{"formula": "TiSnS2Se2", "sg": "P-3m1", "xc": "r2SCAN+rVV10", "shear modulus (VRH average) [GPa]": 21.70, "modulus of elasticity (Hill average) [GPa]": 54.27, "single-crystal elastic constant C11 [GPa]": 128.4, "single-crystal elastic constant C12 [GPa]": 31.17, "single-crystal elastic constant C13 [GPa]": 11.16}
{"formula": "Rb₂Cu₂STe", "sg": "Amm2", "case": "uniaxial [010] strain of -3%", "xc": "PBEsol", "strain energy E_s [meV atom⁻¹]": 2.262, "σ_uniaxial (tensile > 0) [GPa]": -0.564}
{"formula": "ordered Mg₀.₈Zn₀.₂S", "sg": "R3̄m", "xc": "PET-MAD-S 1.6 (machine-learned potential)", "single-crystal elastic constant C44 [GPa]": 45.36, "polycrystalline Poisson's ratio ν (Hill average)": 0.257, "v_L (polycrystal) [km s⁻¹]": 6.942, "S-wave velocity of the polycrystalline material [km s⁻¹]": 3.968, "θ_D from elastic constants [K]": 506.7}
{"formula": "Pb₃O₄", "sg": "Pbam", "xc": "r²SCAN", "mean atomic volume [Å^3/atom]": 17, "experimental value": "Pb3O4 (P42/mbc): volume = 18.20 Å³/atom (293 K, diffraction)"}